First-principles data

| formula | space group | system | method | remark | result | observed |
|---|---|---|---|---|---|---|
| cubic GaAs | - | - | r2SCAN | - | lattice constant a 5.667 Å; density 5.279 g/cm³; mean distance to the nearest neighbour 2.454 Å; shortest distance from Ga to its first shell of neighbours 2.454 Å; longest distance from Ga to its first shell of neighbours 2.454 Å | a = 5.65 Å (unstrained), density = 5.32 g/cm³ (cubic, 298 K) |
| Rh2O3(II)-type Ga2O3 | - | - | HSE06 | - | calculated band gap 4.33 eV | Ga2O3 (beta, monoclinic, C2/m): band gap = 4.6 eV (powder, 300 K, diffuse reflectance) |
| Cs2GeF6 | Fm-3m, No. 225 | - | WC | - | calculated smallest direct gap 6.447 eV | - |
| Cs4Sr4AsPBi2 | I4mm, No. 107 | - | HSE06 | - | calculated smallest direct gap 1.487 eV | - |
| TiAgIn | P63/mmc | - | PET-OMat-S (machine-learned potential) | - | formation energy -0.03 eV per atom | - |
| rhombohedral ZnIn2S4 | R3m | +0.5% biaxial strain in the (0001) plane | HSE06+D3 | - | volume 23.0 Å³ per atom | unstrained ZnIn2S4 (R3m): volume = 22.65 Å³/atom (diffraction) |
| Sn3Ge5 | P-4m2, No. 115 | (110) biaxial strain, ε = +1.5% | PBEsol | without LO-TO splitting | highest zone-center phonon 245 cm⁻¹ | - |
| SiC | Cm | at 3 GPa | PET-OMAD-S (machine-learned potential) | - | volume 10.3 Å³ per atom | SiC (24-layer polytype, R3m) at ambient pressure: volume = 10.37 Å³/atom (diffraction) |
| Sr2ScBiO6 | R-3, No. 148 | - | HSE06 | - | volume 13.7 Å³ per atom | - |
| Na2ThCl6 | P-31m, No. 162 | - | vdW-DF2 | - | bulk modulus 14 GPa | - |
| LiNbPtZn | F-43m, No. 216 | - | PBEsol | - | lowest optical phonon at the zone centre (negative if imaginary) 178.4 cm⁻¹; birefringence (extraordinary less ordinary index) 0.000 | - |
| Zr3TiO8 | P-43m, No. 215 | (001) biaxial strain, ε = +1.6% | r2SCAN | - | volume 11.1 Å³ per atom | - |
| Cd4SSeTe2 | Amm2, No. 38 | - | PBEsol | - | hole mass (harmonic mean over directions) 0.134 m_e; shear modulus (Hill average) 14.76 GPa; Young's modulus (Hill average) 40.14 GPa; highest zone-centre vibration of the computed cell 244.1 cm⁻¹; Poisson's ratio (Hill average) 0.360; longitudinal speed of sound in a polycrystal 3.462 km/s | - |
| SrPd2Al | Pmmn, No. 59 | - | PET-OMat-S (machine-learned potential) | - | shear modulus (Hill average) 20.44 GPa; Young's modulus (Hill average) 54.13 GPa; Poisson's ratio (Hill average) 0.324; longitudinal speed of sound in a polycrystal 3.619 km/s; transverse speed of sound in a polycrystal 1.846 km/s; elastic Debye temperature 217.6 K | - |
| orthorhombic PdSi | - | (100) biaxial strain, ε = -2.4% | PBEsol | without LO-TO splitting | highest zone-center phonon 392 cm⁻¹ | - |
| Ag4Au2TaNbS8 | P-4m2, No. 115 | - | PBEsol | - | static dielectric constant 6.2 | - |